Calculated properties

Q: What does HSE06+D3(BJ) give for 1T-Sc₂CCl₂?
A: The theoretical band gap is 1.61 eV.

Q: What does GGA-PBEsol give for tetragonal In₄PBi₂Sb (space group P4̄m2)?
A: The E_f is 0.01 eV atom⁻¹.

Q: What does r2SCAN+D4 give for rhombohedral In₄TeSeS₂ (space group R3m) (remark: doubtful: it includes the strain energy of another functional's geometry)?
A: The E_f is -0.62 eV atom⁻¹.

Task: estimate the r2SCAN+D3(BJ) result for hexagonal Te₂Se (space group P6₃mc) (at 1.5 GPa).
Answer: relative change in volume ΔV/V0 -4.540 %

Q: What does HSE06 hybrid DFT give for Ir4Cu3 (space group R3)?
A: The atomic volume is 13.2 A^3/atom.

Q: What does SevenNet-l3i5 (machine-learned potential) give for orthorhombic SnGe₂SiO₈ (space group Immm)?
A: The polycrystalline shear modulus in the Voigt-Reuss-Hill approximation is 111.4 GPa, the modulus of elasticity (Hill average) is 281.0 GPa, the isotropic Poisson ratio (VRH) is 0.261, the polycrystalline longitudinal elastic wave velocity vl is 7.700 km s⁻¹, the transverse sound velocity vt of the polycrystalline aggregate is 4.380 km s⁻¹ and the Debye temperature derived from elastic moduli is 672.7 K.

Q: What does vdW-DF3-opt2 give for trigonal Cs₂AgRhCl₆ (space group P3̄m1) (remark: doubtful)?
A: The electron band mass is 1.33 m₀.

Task: estimate the revTPSS result for hexagonal lead telluride (space group P6₃/mmc) ((112̄0) in-plane biaxial strain of -2.4%).
Answer: atomic volume 34.1 A^3/atom
In the lab, unstrained PbTe (Fm-3m) shows a volume of 33.60 Å³/atom (diffraction).

Q: What does optB86b-vdW give for rhombohedral HfZrTiTe₆ (space group R3)?
A: The density of states within about 0.4 eV of the Fermi energy is 0.466 states/eV per atom.

Task: estimate the r2SCANh+SOC result for monoclinic Cs₂ThPbSeS₃ (space group Pm).
Answer: theoretical smallest direct gap 2.846 eV

Q: What does r2SCAN meta-GGA give for Ba2BiTaO6 (space group C2/m) (+2% biaxial strain in the (100) plane)?
A: The theoretical smallest direct gap is 2.839 eV.
Experiment gives Ba2BiTaO6 (R-3) a band gap of 3.2 eV (film, 40 nm, optical absorption).

Q: What does DFT-LDA give for rhombohedral ordered GaSe₀.₅S₀.₅ (space group R3m) (uniaxial strain ε = +0.5% along [11̄00])?
A: The atomic volume is 22.2 A^3/atom.

Task: estimate the LDA (VWN) result for tetragonal As₂O₂Te (space group I4/mmm).
Answer: density of states within about 0.2 eV of the Fermi energy 0.162 states/eV per atom

Task: estimate the HSE06 hybrid DFT result for orthorhombic CrRh (space group Pmma).
Answer: atomic volume 12.3 A^3/atom

Q: What does AM05 give for Heusler MnCo2Si (space group Fm-3m)?
A: The atomic volume is 10.7 A^3/atom.
Experimentally, MnCo2Si (Fm-3m) has a volume of 11.09 Å³/atom (diffraction).

Q: What does evGW@r2SCAN give for orthorhombic AgCu₂PS₄ (space group Pmn2₁) (uniaxial strain ε = +0.8% along [010])?
A: The theoretical smallest direct gap is 2.287 eV.

Task: estimate the r2SCAN meta-GGA result for Ba3Lu4O9 (space group R32) (+3.6% shear strain between [11-20] and [1-100]).
Answer: mean NN distance 2.264 Å, distance from oxygen to the closest atom in its first coordination shell 2.136 Å and longest O–neighbour distance in the first coordination sphere 2.377 Å

Task: estimate the r2SCAN+SOC result for rhombohedral RbK₂LuBr₆ (space group R3).
Answer: atomic volume 39.1 A^3/atom

Q: What does non-SCC DFTB (tight binding) give for cubic boron nitride (space group F4̄3m) (under +0.75% shear between [110] and [001]) (remark: without LO-TO splitting)?
A: The ω_max(Γ) is 889 1/cm.
Experiment gives unstrained BN (zinc blende (cubic), F-43m) a highest zone-centre phonon of 1056 cm⁻¹ (Raman scattering).

Q: What does LDA (VWN) give for orthorhombic Ag₃Sb (space group Pmmn) ((010) in-plane biaxial strain of +1.5%)?
A: The density of states within about 0.2 eV of the Fermi energy is 0.243 states/eV per atom.

Q: What does GGA-PBEsol give for orthorhombic TiTaPtAl₅ (space group Pmm2)?
A: The bulk modulus B0 is 140 GPa.

Q: What does r2SCAN meta-GGA give for hexagonal TaNb₃C₂N₂ (space group P6̄m2)?
A: The ρph(300 K) in the ab plane is 40.92 uOhm cm, the ρph(300 K) along c is 42.69 uOhm cm, the electron-phonon coupling constant λ is 0.683 and the 300 K electron mean free path is 3.632 nm.

Q: What does PET-OMAD-S+D3(BJ) (machine-learned potential) give for orthorhombic bismuth oxysulfide (space group Pnnm) (at 4 GPa)?
A: The atomic volume is 16.2 A^3/atom.

Q: What does PBEsol+SOC give for tetragonal YAg₃P (space group P4mm) (remark: doubtful: it includes the strain energy of another functional's geometry)?
A: The E_f is -0.39 eV atom⁻¹.